r²SCAN gives KAg2SbS4 (I222) (no spin) a formation energy of -0.5 eV per atom.
r²SCAN+rVV10 predicts that trigonal K2SnP2S6 (P-3, #147) has a density of 2.81 g/cm³, an energy above competing phases of 36 meV/atom and a cohesive energy of 3.56 eV/atom.
r²SCAN, at 300 K with vibrations gives orthorhombic Ti3W2O12 (Pbcn, #60) a volume at 300 K with vibrations by r2SCAN of 16.38 Å³ per atom.
r²SCAN predicts that monoclinic Sc5ZrN4 (C2/m, #12) has a volume of 14 Å³ per atom.
r²SCAN gives cubic zinc aluminum sulfide (Fd-3m, #227) a volume of 18 Å³ per atom. When it is measured, the volume is 17.88 Å³/atom (diffraction).
r²SCAN predicts that Li2AgGa2 (R-3m) has a density of 5.64 g/cm³, an energy above competing phases of 78 meV/atom, a cohesive energy of 2.57 eV/atom and a states at Fermi level of 0.20 per eV per atom.
r²SCAN+rVV10 predicts that the monoclinic Li2SrBr4 (201) surface (C2/m, #12) has a surface energy of 0.2 J/m².
HSE06+D3 gives tetragonal In2SbAs (I-42d, #122) a highest vibration at Γ, without the longitudinal shift, in HSE06 of 230 cm⁻¹, a share of the strongest infrared line in the strength of all, in HSE06 of 33 %, a strength of the strongest infrared line in HSE06 of 232 km/mol per formula unit, a strength per volume of all the infrared lines in HSE06 of 5.79 km/mol per Å³ and a frequency of the strongest infrared line in HSE06 of 212 cm⁻¹.